{"compound": "ZnRh", "space_group": "Pm-3m", "method": "PBEsol", "remark": "without LO-TO splitting", "highest Γ-point phonon frequency [cm-1]": 232}
{"compound": "vanadium tantalum carbide (VTa2C3)", "space_group": "No. 164", "method": "PBEsol", "computed band gap [eV]": 0.00}
{"compound": "manganese nickel arsenide (MnNiAs2)", "space_group": "No. 164", "system": "-2.4% biaxial strain in the (0001) plane", "method": "PBE", "remark": "not the ground state; doubtful", "strain energy per atom [meV atom⁻¹]": 7.364}
{"compound": "Sb3Ga2P5", "space_group": "R3m", "method": "PET-OMat-S (machine-learned potential)", "remark": "doubtful: it relaxed to a cell whose proportions differ from the given one's by over 8%; without LO-TO splitting", "highest Γ-point phonon frequency [cm-1]": 370}
{"compound": "Au5Cu3Sn8 intermetallic", "space_group": "No. 12", "method": "r2SCAN", "a-axis lattice constant [angstrom]": 13.01, "b [angstrom]": 4.293, "unit-cell parameter c [angstrom]": 13.02, "density ρ [g/cm³]": 10.37, "mean nearest-neighbour distance [angstrom]": 2.698, "β angle of the conventional unit cell [deg]": 110.7}
{"compound": "MgCdSSe", "space_group": "Pmm2", "system": "-1% uniaxial strain along [010]", "method": "PBEsol", "V/N [Å³ per atom]": 25.3}
{"compound": "GeSi3", "space_group": "P2/m", "system": "+0.5% uniaxial strain along [100]", "method": "PBE", "lowest ω_opt(Γ) (< 0 if imaginary) [cm-1]": 76.63}
{"compound": "chalcopyrite CuGaSe2", "space_group": "I-42d", "method": "PET-OMAD-S (machine-learned potential)", "V/N [Å³ per atom]": 21.5, "experiment": "volume = 21.76 Å³/atom (293 K, diffraction)"}
{"compound": "ordered InP0.25As0.25Sb0.5", "space_group": "No. 160", "system": "+1% biaxial strain in the (0001) plane", "method": "PBEsol", "remark": "doubtful", "DOS near EF (about ±0.2 eV) [states/eV per atom]": 0.048}
{"compound": "Ga4InN5", "space_group": "Immm", "method": "PBEsol", "V/N [Å³ per atom]": 10.1}
{"compound": "AlB5N6", "space_group": "No. 189", "system": "+3% uniaxial strain along [1-100], other dimensions held", "method": "HSE06@PBE", "computed direct band gap [eV]": 5.128}
{"compound": "HfZrS4", "space_group": "P-3m1", "system": "-0.8% biaxial strain in the (0001) plane", "method": "LDA", "computed direct band gap [eV]": 1.358}
{"compound": "SnSi2Ge3", "space_group": "No. 156", "system": "+2% uniaxial strain along [0001]", "method": "PBEsol", "V/N [Å³ per atom]": 23.9}
{"compound": "zinc indium sulfide (Zn2In2S5)", "space_group": "No. 164", "method": "vdW-DF-C09", "formation energy per atom [eV per atom]": -0.81}
{"compound": "Mn2CoNi", "space_group": "P2/m", "system": "-1.2% biaxial strain in the (001) plane", "method": "SevenNet-0 (machine-learned potential)", "strain energy per atom [meV atom⁻¹]": 3.155, "mean in-plane normal stress in the tension-positive convention [GPa]": -4.146}
{"compound": "sodium niobium sulfide (NaNbS2)", "space_group": "No. 194", "system": "-1.2% biaxial strain in the (10-10) plane", "method": "HSE06@PBE", "computed band gap [eV]": 1.02}
{"compound": "Ni4SiGe3", "space_group": "Pm", "system": "+3% biaxial strain in the (001) plane", "method": "MACE-MPA-0 (machine-learned potential)", "V/N [Å³ per atom]": 13.6}
{"compound": "ordered Ga0.5Al0.5As0.5Sb0.5", "space_group": "No. 160", "system": "+2% biaxial strain in the (10-10) plane", "method": "GW (G0W0@PBE)", "computed band gap [eV]": 0.75}
{"compound": "ordered Ga0.8Al0.2P", "space_group": "No. 82", "method": "PW91", "computed band gap [eV]": 1.63}
{"compound": "manganese nickel gallium nitride (Mn2NiGaN)", "space_group": "No. 123", "method": "r2SCAN", "net magnetic moment μ [Bohr magnetons per atom]": 1.07}
{"compound": "zinc bismuth vanadium oxide (Zn2BiVO6)", "space_group": "No. 2", "method": "PBE+U", "a-axis lattice constant [angstrom]": 5.815, "b [angstrom]": 6.938, "unit-cell parameter c [angstrom]": 7.046, "experiment": "a = 5.729 Å (powder XRD, on the paper's own axes)"}
{"compound": "magnesium sulfide (MgS2)", "space_group": "No. 194", "method": "PBEsol", "V/N [Å³ per atom]": 20.2}
{"compound": "ordered Hf0.25Ti0.75O2", "space_group": "No. 71", "system": "+1.5% biaxial strain in the (001) plane", "method": "PBEsol", "a-axis lattice constant [angstrom]": 6.114, "b [angstrom]": 6.649, "unit-cell parameter c [angstrom]": 6.564, "density ρ [g/cm³]": 5.602, "mean nearest-neighbour distance [angstrom]": 1.973, "minimum first-shell coordination distance d_min of O [angstrom]": 1.962}
{"compound": "TiSi2O6", "space_group": "No. 21", "system": "-2.4% uniaxial strain along [010]", "method": "PBE", "a-axis lattice constant [angstrom]": 5.194, "b [angstrom]": 9.267, "unit-cell parameter c [angstrom]": 5.930, "density ρ [g/cm³]": 2.327, "mean nearest-neighbour distance [angstrom]": 1.648, "minimum first-shell coordination distance d_min of Ti [angstrom]": 1.810}